compound  symmetry  system  method  result  observed
γ-BiBO  -  at 600 K  r2SCAN meta-GGA  frequency at which the normalised accumulated lattice thermal conductivity reaches 50% 131 1/cm; frequency at which the normalised accumulated lattice thermal conductivity reaches 90% 703 1/cm  -
MgCdZn2Se4  I-42m, No. 121  p-type transport  HSE06 + spin-orbit coupling  largest ratio of power factor to scattering time at 600 K with a thermopower of at least 100 μV/K in magnitude 25 ×10¹⁰ W/(m K² s)  -
nevskite (bismuth monoselenide)  -  -  r²SCAN+rVV10  direction-averaged coefficient of linear thermal expansion (CLTE) at 300 K 15.3 ppm/°C; αL (full QHA, 300 K) 18.6 ppm/°C; mean Gruneisen coefficient γ(300 K) 1.06; rate of pressure rise with temperature at constant volume at 300 K 1.4 MPa/K; zero-point volume expansion 0.26 % of volume; volume V at T = 300 K 30.48 A^3/atom  BiSe (Fm-3m): volume 26.87 Å³/atom (diffraction)
Cs3AuO  P63/mmc  -  r²SCAN and r²SCAN+rVV10  high-frequency dielectric constant ε∞ 4.46; ionic dielectric constant 5.40; refractive index n 2.11; double refraction 0.118; below-gap reflectance 0.128; optical polarizability 22.7 Å³ per formula unit  -